Ge2 S3 Sn4 Te3 [Pm], neutral interstitial H atom, 24 atoms/cell
functional: r²SCAN
calculated widest gap near the Fermi level: 0.353 eV
calculated gap between filled and empty levels: 0.000 eV

Al1 N6 Sc4 Y1 [P2/m]
functional: HSE06
calculated widest gap near the Fermi level: 1.174 eV
calculated gap between filled and empty levels: 1.174 eV

t-lanthanum orthovanadate, H at the O position, doped with 3.12% hydrogen
functional: HSE06
calculated widest gap near the Fermi level: 2.386 eV
calculated gap between filled and empty levels: 2.386 eV
net spin moment of the cell: 1 μB
largest spin moment on one atom: 0.749 μB
observed: LaVO4 (P21/c): optical gap = 3.4 eV (roughly, from a Tauc plot that assumes an indirect gap, at room temperature, by diffuse reflectance, on a polycrystal)

Ge5 Sn1 [Cm], In at the Sn position, on 1 of 6 sublattice sites
functional: HSE06
calculated widest gap near the Fermi level: 0.209 eV
calculated gap between filled and empty levels: 0.000 eV